Calculations on AuCa (space group #63) with HSE yield a volume of 28.8 Å³ per atom. Calculations on Sc2C (space group P-3m1) (-1% biaxial strain in the (0001) plane) with PET-OMat-S (machine-learned potential) yield a volume of 17.8 Å³ per atom. Calculations on Mg2NF (space group I41/amd) (+2% biaxial strain in the (110) plane) with GGA-PBEsol yield a volume of 11.3 Å³ per atom. Experiment gives unstrained Mg2NF (I41/amd) a volume of 11.00 Å³/atom (diffraction). With GGA-PBEsol, we obtain for Sn2Si3 (space group #12) a volume of 25.1 Å³ per atom. With PET-OMAD-S (machine-learned potential), we obtain for InAl4N5 (space group Imm2) a volume of 11.4 Å³ per atom. Calculations on MgHgO2 (space group #15) with r²SCAN yield a volume of 13.1 Å³ per atom. With vdW-DF3-opt2, we obtain for CuAuSn (space group #139) a volume of 18.3 Å³ per atom. With HSE, we obtain for RuRh2Zn (space group Cmmm) a volume of 13.5 Å³ per atom. With r²SCAN, we obtain for V5Mo3 (space group #65) a volume of 14.1 Å³ per atom. With CHGNet 0.3.0+D3(BJ) (machine-learned potential), we obtain for AlSiCN (space group #156) (-2.4% biaxial strain in the (0001) plane) a volume of 10.0 Å³ per atom. With HISS, we obtain for Ba2Pd2SiGe5 (space group Amm2) a volume of 21.1 Å³ per atom. With HSE, we obtain for NiPt (space group #221) a volume of 12.8 Å³ per atom.